{"formula": "BaFe4O7", "sg": "#176", "case": "+0.75% uniaxial deformation along [1-100]", "experiment": "unstrained BaFe4O7 (P63/m): volume 13.27 Å³/atom (diffraction)", "xc": "DFT (r2SCAN)", "remark": "not the ground state", "volume [Å³ per atom]": 13.5}
{"formula": "Zr2PtNi3Si4", "sg": "#115", "xc": "AM05", "volume [Å³ per atom]": 13.9}
{"formula": "InGaS2Se", "sg": "#8", "xc": "PET-OMat-S (machine-learned potential)", "volume [Å³ per atom]": 26.3}
{"formula": "Zr2Ti3Ge4", "sg": "#14", "xc": "DFT (r2SCAN)", "volume [Å³ per atom]": 17.1}
{"formula": "ordered Hg0.5Mg0.5Te", "sg": "#186", "xc": "PET-OMAD-S (machine-learned potential)", "volume [Å³ per atom]": 34.0}
{"formula": "WMo4Si3", "sg": "I4/mcm", "xc": "DFT (r2SCAN)", "volume [Å³ per atom]": 14.3}
{"formula": "Ti3Co4Rh", "sg": "#166", "xc": "DFT (r2SCAN)", "volume [Å³ per atom]": 12.5}
{"formula": "HgGaBr4", "sg": "#2", "case": "under biaxial strain of +4.5% in the (001) plane", "xc": "rev-vdW-DF2", "volume [Å³ per atom]": 33.3}
{"formula": "WNiAl", "sg": "#65", "xc": "SG4", "volume [Å³ per atom]": 13.4}
{"formula": "FeCo2Al3", "sg": "#139", "case": "ordered, space group I4/mmm, 56% unlike pairs", "xc": "DFT (r2SCAN)", "volume [Å³ per atom]": 11.3}
{"formula": "L12 TiCo3", "case": "+0.75% uniaxial deformation along [111]", "experiment": "unstrained TiCo3 (Pm-3m): volume 11.38 Å³/atom (diffraction)", "xc": "PET-OMat-S (machine-learned potential)", "volume [Å³ per atom]": 11.5}
{"formula": "Al5Ga3P4As4", "sg": "#1", "case": "-1.5% uniaxial deformation along [100]", "xc": "PET-OMat-S (machine-learned potential)", "volume [Å³ per atom]": 17.8}